C10H14N8NiO2 (C2/m): calculated and measured properties

Volume. Calculations give 9.98 Å³/atom with r2SCAN+rVV10. In the lab it is 10.42 Å³/atom (193 K, diffraction).